monoclinic Tl3AsSe2S [No. 8], at 4 GPa / SevenNet-l3i5 (machine-learned potential) / V/N: 25.8 Å^3/atom
rhombohedral HfZrO4 [No. 166] / PBEsol / V/N: 10.7 Å^3/atom
tetragonal CuZnCl4 [No. 115] / PBE+D3(BJ) / V/N: 23.3 Å^3/atom
monoclinic Hg2SO4 [No. 13], -1% biaxial strain in the (001) plane / rev-vdW-DF2 / V/N: 16.9 Å^3/atom; vs experiment: unstrained Hg2SO4 (P2/c): volume 16.61 Å³/atom (diffraction)
Cd4SeTe3 [Cm], -2.4% biaxial strain in the (100) plane / r²SCAN / V/N: 32.7 Å^3/atom
cubic Zn4SeS3 [No. 215] / PBEsol+D3(BJ) / V/N: 19.4 Å^3/atom
monoclinic GaAlO3 [C2/m], -0.75% biaxial strain in the (001) plane / PBEsol / V/N: 10.0 Å^3/atom
orthorhombic Zr2TiWSi4 [No. 25] / r²SCAN / V/N: 16.6 Å^3/atom
orthorhombic NiCuZn2 [No. 47] / PET-OMat-S (machine-learned potential) / V/N: 12.5 Å^3/atom
monoclinic Pb3PSb [No. 3], P2 order / PBEsol / V/N: 33.9 Å^3/atom
α-cristobalite SiO2, +1% biaxial strain in the (110) plane / non-SCC DFTB (tight binding) / V/N: 13.8 Å^3/atom; vs experiment: unstrained SiO2 (P41212): volume 14.35 Å³/atom (diffraction)
orthorhombic SiSn [No. 51] / WC / V/N: 27.2 Å^3/atom
rhombohedral Ga4P3As [No. 160] / GFN1-xTB (tight binding) / V/N: 22.8 Å^3/atom
pyrochlore La2Ti2O7 [Fd-3m], +1% biaxial strain in the (001) plane / r²SCAN / V/N: 13.0 Å^3/atom; vs experiment: unstrained La2Ti2O7 (P21): volume 12.65 Å³/atom (diffraction)
orthorhombic PtNi3Si4 [No. 26], -2% uniaxial strain along [100] / PBE / V/N: 12.9 Å^3/atom
rock salt ZrN [No. 225] / r²SCAN / V/N: 12.1 Å^3/atom; vs experiment: volume 11.99 Å³/atom (diffraction)